{"compound": "Rh3Si7", "space_group": "Im-3m", "method": "DFT (r2SCAN)", "volume [Å3/atom]": 14.5}
{"compound": "AlIrZr", "space_group": "Amm2", "method": "DFT (r2SCAN)", "volume [Å3/atom]": 16.9}
{"compound": "marcasite-type RuTe2", "space_group": "Pnnm", "method": "DFT (r2SCAN)", "volume [Å3/atom]": 23.1, "experiment": "volume 22.66 Å³/atom (diffraction)"}
{"compound": "CuF32K30Na", "space_group": "Pm-3m", "system": "no spin", "method": "PBE0", "volume [Å3/atom]": 18.9}
{"compound": "BaZn2", "space_group": "Imma", "method": "r2SCAN+rVV10", "volume [Å3/atom]": 25.1}
{"compound": "CaCuPt", "space_group": "Imma", "method": "r2SCAN+rVV10", "volume [Å3/atom]": 17.2}
{"compound": "AlRhSi", "space_group": "P2_1/m", "method": "DFT (r2SCAN)", "volume [Å3/atom]": 15.5}
{"compound": "γ-FeNaO2", "method": "hybrid DFT (HSE06)", "volume [Å3/atom]": 14.0, "experiment": "FeNaO2 (Pna21): volume 13.60 Å³/atom (diffraction)"}